DFT results

Q: What does PBE give for MgSe (P63mc) (on the lattice of MgS) (remark: without LO-TO splitting)?
A: The ω_max(Γ) is 378 cm^-1.

Experiment gives Ge (diamond, Fd-3m) a highest zone-centre phonon of 300.6 cm⁻¹ (Raman).
Task: estimate the PBE result for β-tin Ge (I41/amd) (remark: without LO-TO splitting).
Answer: ω_max(Γ) 159 cm^-1

Q: What does MACE-MPA-0 (machine-learned potential) give for rhombohedral AlLuO3 (R32) (remark: without LO-TO splitting)?
A: The ω_max(Γ) is 667 cm^-1.

Q: What does EAM (force field) give for tetragonal Al3W (I4/mmm) (remark: without LO-TO splitting)?
A: The ω_max(Γ) is 279 cm^-1.

Task: estimate the PET-OMat-S+D3(BJ) (machine-learned potential) result for rhombohedral TaLuO4 (R-3m) (remark: without LO-TO splitting).
Answer: ω_max(Γ) 711 cm^-1

Q: What does PBE give for trigonal ordered Ga0.5Al0.5P (P3m1) (remark: without LO-TO splitting)?
A: The ω_max(Γ) is 425 cm^-1.

Task: estimate the LDA result for monoclinic SbVBr8 (P2) (remark: without LO-TO splitting).
Answer: ω_max(Γ) 306 cm^-1

Q: What does PET-OMat-S (machine-learned potential) give for Ga3Al3PAs5 (P3m1) (remark: without LO-TO splitting)?
A: The ω_max(Γ) is 420 cm^-1.

Task: estimate the PET-OMAD-S (machine-learned potential) result for orthorhombic SnSi5 (Imm2) (-3% (001) biaxial strain) (remark: without LO-TO splitting).
Answer: ω_max(Γ) 507 cm^-1

Q: What does r2SCAN give for cubic InTe (Fm-3m) (-3.6% (001) biaxial strain) (remark: without LO-TO splitting)?
A: The ω_max(Γ) is 122 cm^-1.

Experiment gives InCuO2 (R-3m) a highest zone-centre phonon of 678 cm⁻¹ (3-layer polytype, powder, Raman).
Q: What does PBE give for delafossite InCuO2 (R-3m) (remark: without LO-TO splitting)?
A: The ω_max(Γ) is 626 cm^-1.

Q: What does PBEsol give for rhombohedral HgPbSeTe (R3m) (remark: without LO-TO splitting)?
A: The ω_max(Γ) is 124 cm^-1.

Q: What does SevenNet-l3i5 (machine-learned potential) give for Al3InP4 (P-43m) (-0.5% biaxial strain in the (001) plane) (remark: without LO-TO splitting)?
A: The ω_max(Γ) is 395 cm^-1.

Q: What does SevenNet-l3i5 (machine-learned potential) give for monoclinic Sr3Si2P4 (C2/c) (remark: without LO-TO splitting)?
A: The ω_max(Γ) is 432 cm^-1.

Task: estimate the CHGNet 0.3.0+D3(BJ) (machine-learned potential) result for cubic PbCsBr3 (under +1.5% shear between [110] and [001]) (remark: without LO-TO splitting).
Answer: ω_max(Γ) 117 cm^-1

Q: What does EAM (force field) give for Co2Ag3Cu (P2/m) (remark: without LO-TO splitting)?
A: The ω_max(Γ) is 229 cm^-1.

Q: What does LDA give for monoclinic InCuCl4 (P2/m) (remark: without LO-TO splitting)?
A: The ω_max(Γ) is 294 cm^-1.

Q: What does PET-OMAD-S+D3(BJ) (machine-learned potential) give for rhombohedral ordered Cd0.5Zn0.5Se (R3m) (+3% (0001) biaxial strain, out-of-plane dimension fixed) (remark: without LO-TO splitting)?
A: The ω_max(Γ) is 206 cm^-1.

Q: What does MACE-MPA-0 (machine-learned potential) give for monoclinic RbH2PO3Te (Cm) (remark: without LO-TO splitting)?
A: The ω_max(Γ) is 2753 cm^-1.

Q: What does r2SCAN give for hexagonal Ca2H3AsO6 (P-62m) (remark: without LO-TO splitting)?
A: The ω_max(Γ) is 3865 cm^-1.

Q: What does PBE give for tetragonal ordered InP0.8As0.2 (I-4) (remark: without LO-TO splitting)?
A: The ω_max(Γ) is 323 cm^-1.

Q: What does PET-OMat-S (machine-learned potential) give for orthorhombic ordered PbGe0.5Si2.5 (Cmm2) (remark: without LO-TO splitting)?
A: The ω_max(Γ) is 425 cm^-1.

Task: estimate the CHGNet 0.3.0 (machine-learned potential) result for tetragonal Au2Mn (I4/mmm) (remark: without LO-TO splitting).
Answer: ω_max(Γ) 130 cm^-1

Q: What does vdW-DF give for 2H-NbLiS2 (remark: without LO-TO splitting)?
A: The ω_max(Γ) is 447 cm^-1.